Simulation summary

We ran r2SCAN on Sr2CuZnO2Se2 (space group P3m1) and found that its V/N is 20.2 Å^3/atom. When triclinic C9H7CrNO3 (space group P-1) is calculated with r2SCAN+rVV10, the V/N is 10.2 Å^3/atom. In the lab, it shows a volume of 10.85 Å³/atom (150 K, diffraction). When Be2Ge2As3P (space group C2) is calculated with r2SCAN, the hole effective mass mh* at 20° from [100] is 0.21 m0, the hole effective mass along b is 0.32 m0 and the hole mass 20° off the ab-plane normal is 0.83 m0. We ran r2SCAN on tetragonal La3PN5 (space group I4/mcm) and found that its worst-axis ρ0λ is 42.8 ×10⁻¹⁶ Ω m² and its degree of spin polarization of the current is -94 %. We ran r2SCAN on hexagonal SrAuAs (space group P63/mmc) and found that its V/N is 24.8 Å^3/atom. When tetragonal TcPt3 (space group I4/mmm) is calculated with r2SCAN, the unscreened plasma frequency is 3.59 eV, the root mean square (RMS) electron velocity on the Fermi surface is 3.61 ×10⁵ m/s, the bulk resistivity × electron mean free path is 14.9 ×10⁻¹⁶ Ω m², the lowest free-carrier plasma energy is 2.75 eV, the largest intraband plasma frequency is 3.94 eV and the best-axis ρλ is 12.5 ×10⁻¹⁶ Ω m². When orthorhombic Ni2Cu2Zn3 (space group Cmmm) is calculated with r2SCAN, the average Ni Bader charge is -0.22 e, the average Cu Bader charge is -0.11 e and the average Zn Bader charge is 0.22 e. When La6Au2CN (space group P21/c) is calculated with r2SCAN, the 5d orbital population per La atom (occupied states) is 2.0, the occupied La 5d band centre relative to EF is -1.71 eV, the 4f orbital population per La atom (occupied states) is 0.2, the occupied La 4f band centre relative to EF is -1.68 eV, the 5d orbital population per Au atom (occupied states) is 9.5 and the occupied Au 5d band centre relative to EF is -4.79 eV. When hexagonal LiCaOCl (space group P63mc) is calculated with r2SCAN, the electric field gradient Vzz at Cl is 0.73 ×10²¹ V/m², the (Vxx − Vyy)/Vzz at the Cl site is 0.00, the unsigned quadrupole coupling constant (QCC) of Cl is 1.43 MHz and the highest nuclear quadrupole resonance frequency of chlorine is 0.717 MHz. We ran r2SCAN on hexagonal Rb2HfGe3O9 (space group P63/m) and found that its CBM effective mass is 0.45 m0. We ran r2SCAN+U shifted to the HSE06 gap on trigonal BaSrFe4O8 (space group P-31m) and found that its real part of the refractive index at 589 nm with the electric field perpendicular to c is 2.00 and its n (E ∥ c, λ = 589 nm) is 2.03. We ran r2SCAN on LaPdAl2 (space group Cmcm) and found that its ε′(633 nm) is -5.0 and its ε″(633 nm) is 13. We ran HSE06 on orthorhombic RbLiPuS3 (space group Cmcm) and found that its computed minimum direct band gap is 1.85 eV. We ran r2SCAN on monoclinic Cu3O2(BO3) (space group P21/c) and found that its V/N is 10.0 Å^3/atom. When KGeBr3 (space group P21/m) is calculated with r2SCAN+rVV10, the average K Bader charge is 0.86 e, the average Ge Bader charge is 0.93 e and the average Br Bader charge is -0.60 e. We ran r2SCAN on cubic Ca2MgAl (space group Fm-3m) and found that its Ca-3d N(EF) per eV per Ca atom is 0.45 and its Al-3p N(EF) per eV per Al atom is 0.58. We ran r2SCAN+U on monoclinic KNaVO3 (space group C2/c) and found that its formation enthalpy is -2.31 eV/atom. When monoclinic Ti4NbCo (space group C2/m) is calculated with r2SCAN, the unsigned quadrupole coupling constant (QCC) of Co is 18.8 MHz and the highest nuclear quadrupole resonance frequency of cobalt is 3.81 MHz. When orthorhombic Rb2Pu2Br7 (space group Cmmm) is calculated with r2SCAN+rVV10, the nearest-neighbour bond length d(Pu–Br) is 3.00 Å and the nearest-neighbour bond length d(Rb–Br) is 3.32 Å. When trigonal KNaZn2P2 (space group P-3m1) is calculated with r2SCAN, the CBM effective mass is 0.40 m0. When orthorhombic HfZrN2I2 (space group Pmm2) is calculated with r2SCAN+rVV10 shifted to the HSE06 gap, the computed absorption onset energy minus bandgap is 0.23 eV, the E_onset (direct absorption, α = 10/μm) is 3.88 eV, the coefficient of direct absorption for 589 nm light is 0.00 per μm and the theoretical maximum power conversion efficiency of a 0.5 μm thick solar cell from direct absorption is 10.9 %. When ZrVIr (space group Imma) is calculated with r2SCAN, the Bader volume averaged over Zr sites is 13.9 Å^3, the Bader volume averaged over V sites is 12.1 Å^3 and the Bader volume averaged over Ir sites is 23.2 Å^3. We ran r2SCAN on cubic Sr3Ni4In4 (space group I-43m) and found that its average Sr Bader charge is 1.30 e, its average Ni Bader charge is -0.54 e and its average In Bader charge is -0.44 e. We ran r2SCAN on hexagonal Sc4SnSiC2 (space group P-6m2) and found that its electric field gradient Vzz at Sn is -38.6 ×10²¹ V/m², its (Vxx − Vyy)/Vzz at the Sn site is 0.00, its electric field gradient Vzz at Si is -10.1 ×10²¹ V/m², its (Vxx − Vyy)/Vzz at the Si site is 0.00, its electric field gradient Vzz at C is 0.49 ×10²¹ V/m² and its (Vxx − Vyy)/Vzz at the C site is 0.00. We ran r2SCAN on orthorhombic Ag2PbGeS4 (space group Ama2) and found that its crystallographic density Dx is 5.68 g/cm^3. We ran r2SCAN shifted to the HSE06 gap on CaC2-III (space group C2/m) and found that its refractive index at 589 nm for light polarized along b is 1.85, its n(589 nm, E ⊥ ab) is 2.03 and its RI at 589 nm (along a) is 2.06. As measured, CaC2 (phase not stated) has a refractive index of 1.75 (at 589 nm, tetragonal form). We ran r2SCAN on GaV4N2S (space group P-6m2) and found that its worst-axis ρ0λ is 309 ×10⁻¹⁶ Ω m². We ran r2SCAN on orthorhombic Pb2MnF11 (space group Ibam) and found that its computed energy band gap is 1.94 eV. We ran r2SCAN on BaCO3 (space group C2/m) and found that its V/N is 15.7 Å^3/atom. Measurements on BaCO3 (Pnma) find a volume of 15.19 Å³/atom (diffraction). We ran r2SCAN on PbTiO3 (space group P2/c) and found that its hole mass 10° off the bc-plane normal is 0.59 m0, its hole effective mass along b is 2.2 m0 and its mh at 10° to [001] is 2.3 m0. When tetragonal K2SrI2Cl2 (space group I4/mmm) is calculated with r2SCAN+rVV10 shifted to the HSE06 gap, the real part of the refractive index at 589 nm with the electric field perpendicular to c is 1.72 and the n (E ∥ c, λ = 589 nm) is 1.75. When ScPdIn5 (space group P4/mmm) is calculated with r2SCAN, the spectral width of the indefinite-permittivity range is 0.00 eV and the average interband ε₂ between 800 and 2500 nm is 33.